DFT results

- BaGeAs (P-6m2): GGA-PBEsol (remark: without LO-TO splitting) ω_max(Γ) 188 1/cm
- HgAgNaGeSSe3 (P1), under biaxial strain of +1% in the (010) plane: GGA-PBEsol (remark: without LO-TO splitting) ω_max(Γ) 354 1/cm
- PbGe4C (P3m1), constrained to the SnGe4C lattice: DFT-LDA (remark: without LO-TO splitting) ω_max(Γ) 631 1/cm
- CaPb2SnTe4 (P2/m), +1.2% uniaxial strain along [001]: HSE (remark: without LO-TO splitting) ω_max(Γ) 168 1/cm
- CdZnSe2 (Cm), under 1 GPa: GGA-PBEsol (remark: without LO-TO splitting) ω_max(Γ) 221 1/cm
- 3R-TaS2, under biaxial strain of -1% in the (0001) plane: rVV10 (remark: without LO-TO splitting) ω_max(Γ) 386 1/cm; vs expt.: unstrained TaS2 (2H, P63/mmc): highest zone-centre phonon = 400 cm⁻¹ (Raman spectroscopy)
- Mg2BiS (R-3m): SevenNet-l3i5 (machine-learned potential) (remark: without LO-TO splitting) ω_max(Γ) 264 1/cm
- AlGaNP (P3m1): GGA-PBEsol (remark: without LO-TO splitting) ω_max(Γ) 705 1/cm
- Hg4SSeTe2 (R3m): Stillinger-Weber (force field) (remark: without LO-TO splitting) ω_max(Γ) 324 1/cm
- Ni2SiO4 (Fd-3m), -1.6% biaxial strain in the (110) plane: r²SCAN (remark: without LO-TO splitting) ω_max(Γ) 854 1/cm; vs expt.: unstrained Ni2SiO4 (spinel, Fd-3m): highest zone-centre phonon = 849 cm⁻¹ (Raman)
- AuCuHgSnS4 (I-4): r²SCAN (remark: without LO-TO splitting) ω_max(Γ) 326 1/cm
- Sc3MgO (Pm-3m), sheared by +4.5% between the [110] and [001] axes: HSE12 (remark: without LO-TO splitting) ω_max(Γ) 411 1/cm
- ZnNiGe (P4/nmm): SG4 (remark: without LO-TO splitting) ω_max(Γ) 246 1/cm
- GaCo4Nb (F-43m): GGA-PBEsol (remark: without LO-TO splitting) ω_max(Γ) 413 1/cm
- PtWZr6 (I4/mmm), under 1.5 GPa: r²SCAN (remark: without LO-TO splitting) ω_max(Γ) 206 1/cm
- ScIn2YN4 (Pm): GGA-PBEsol (remark: without LO-TO splitting) ω_max(Γ) 616 1/cm
- Sc2B (R-3m), constrained to the Y2B lattice: HSE (remark: without LO-TO splitting) ω_max(Γ) 427 1/cm
- Co2YSiAs (I4mm), constrained to the YCo2SiP lattice: r²SCAN (remark: without LO-TO splitting) ω_max(Γ) 427 1/cm
- Cu2Cs2Cl2IBr (Amm2), uniaxially strained by +1.5% along [001]: PET-MAD-S 1.6 (machine-learned potential) (remark: without LO-TO splitting) ω_max(Γ) 243 1/cm
- Bi2BaO6 (P-31m): PET-OMAD-S (machine-learned potential) (remark: without LO-TO splitting) ω_max(Γ) 545 1/cm
- SnLaAl (I4/mmm): SevenNet-0 (machine-learned potential) (remark: without LO-TO splitting) ω_max(Γ) 230 1/cm
- PtCoF6 (R-3), under biaxial strain of +1.6% in the (10-10) plane: GGA-PBEsol (remark: without LO-TO splitting) ω_max(Γ) 542 1/cm
- Nb3HfCN3 (Pm-3m): PET-OMAD-S (machine-learned potential) (remark: without LO-TO splitting) ω_max(Γ) 544 1/cm
- Heusler TiCo2Al (Fm-3m), +1% uniaxial strain along [110]: EAM (force field) (remark: without LO-TO splitting) ω_max(Γ) 281 1/cm
- NiAs-type IrSb: GGA-PBEsol (remark: without LO-TO splitting) ω_max(Γ) 181 1/cm
- B2 CoSi: PET-OMat-S (machine-learned potential) (remark: without LO-TO splitting) ω_max(Γ) 265 1/cm; vs expt.: CoSi (B20 cubic, P213): highest zone-centre phonon = 423.4 cm⁻¹ (single crystal, 40 K, inelastic neutron scattering)
- Al3InP3Sb (Pmm2), (001) in-plane biaxial strain of +3%, no out-of-plane cell relaxation: PET-OMAD-S (machine-learned potential) (remark: without LO-TO splitting) ω_max(Γ) 388 1/cm
- HgBaAsH (P4/nmm): GGA-PBEsol (remark: without LO-TO splitting) ω_max(Γ) 774 1/cm
- AlCuNiTi (F-43m): PET-OMAD-S (machine-learned potential) (remark: without LO-TO splitting) ω_max(Γ) 305 1/cm
- CrNb6 (C2/m): SevenNet-l3i5 (machine-learned potential) (remark: without LO-TO splitting) ω_max(Γ) 228 1/cm
- WCo (Pmma), +1.5% biaxial strain in the (001) plane, other dimensions held: HSE (remark: without LO-TO splitting) ω_max(Γ) 251 1/cm
- cubic Hf3N4, under uniaxial strain of +3% in the [110] direction, other dimensions fixed: HSE (remark: without LO-TO splitting) ω_max(Γ) 699 1/cm